Calculated properties

| compound | symmetry | case | method | remark | result | experiment |
|---|---|---|---|---|---|---|
| LaTaO₄ | C2/c | neutral La monovacancy (V_{La}), 24-atom cell, from the pure elements | SevenNet-l3i5 (machine-learned potential) | - | E_form 12.33 eV | - |
| SbI₃ | P3̄1m | neutral I monovacancy (V_{I}), 24-atom cell | HSE06 hybrid DFT | - | calculated largest energy gap near the Fermi level 0.679 eV; calculated gap between the highest occupied and lowest unoccupied levels 0.620 eV; net magnetic moment of the simulation cell (spin only) 1 μB; largest local spin magnetic moment μ_spin 0.144 μB | undoped SbI3 (R-3): band gap = 2.3 eV |
| TaAl (010) | Cmmm | 14.8 Å film | DFT (PBEsol) | doubtful: it includes the strain energy of another functional's geometry | surface energy per unit area 2.22 J/m^2 | - |
| Cd2HgZnS4 | P3m1 | Ag substituting for Hg, 1 in 4 | HSE06 hybrid DFT | doubtful | net magnetic moment of the simulation cell (spin only) 0.000 μB; largest local spin magnetic moment μ_spin 0.000 μB | - |
| SnSiS₂Se₂ | Pm | neutral S monovacancy (V_{S}) (next to 2 Si and 1 Sn), 24-atom cell, from the pure elements | SevenNet-l3i5+D3(BJ) (machine-learned potential) | - | E_form 0.97 eV | - |
| Al3GaN2P2 | P3m1 | - | PET-OMAD-S (machine-learned potential) | - | G_Hill 43.85 GPa; VRH Young's modulus 116.0 GPa; elastic stiffness coefficient c11 155.4 GPa; elastic stiffness coefficient c12 74.16 GPa; elastic stiffness coefficient c13 72.86 GPa; elastic stiffness coefficient c33 255.2 GPa | - |
| NiAg (112̄0) | P6̄m2 | 8.1 Å film | r2SCAN meta-GGA | doubtful | net magnetic moment μ 0.27 μ_B/atom | - |
| NaCrSe₂ (112̄0) | R3̄m | 7.6 Å film | r2SCAN meta-GGA | - | conduction band minimum below the vacuum level 4.21 eV | - |
| Ca₂CuO₂Br₂ | I4/mmm | isolated sheet, 1 layer | r2SCAN+D3(BJ) | - | cleavage energy E_cl 0.32 J/m^2 | - |
| PdSeS (010) | Pca2₁ | 11.7 Å film | DFT (PBEsol) | doubtful: the gap is so narrow that the bands may be crossed or inverted | calculated direct gap E_g,dir 0.176 eV | bulk PdSeS (alloy, Pbca): band gap = 0.65 eV |
| B1 TaC (110) | - | 7.9 Å film | vdW-DF-C09 | - | calculated band gap 0.00 eV | - |
| SrBiS₂F | P4/nmm | - | optB88-vdW | doubtful: the k-points may have missed a band edge, or a crossing of bands | calculated direct gap E_g,dir 0.903 eV | optical gap = 1.07 eV (at an unstated temperature, by optical absorption, on a powder) |
| In₂BrI (110) | Amm2 | 9.8 Å film | optB88-vdW | - | surface energy per unit area 0.24 J/m^2 | - |
| Bi₃Ni₃S₈ | R3̄m | - | DFT (PBE) | - | density 5.917 g cm⁻³; average nearest-neighbour interatomic distance 2.353 Å; lattice parameter along the a axis 7.359 Å; c 19.02 Å; average distance between Ni and its 4 nearest neighbours 2.305 Å | - |
| GaAl (010) | Cm | 7.4 Å film | DFT (PBEsol) | doubtful | density of states N(E) averaged over approximately E_F ± 0.2 eV 0.358 states/eV per atom | - |
| CdSnSb₂ (112̄0) | R3m | 9.4 Å film | DFT (PBE) | - | average nearest-neighbour interatomic distance 2.817 Å; vertical distance between the film's topmost and bottommost nuclei 8.143 Å; minimum nearest-neighbour distance 2.762 Å | - |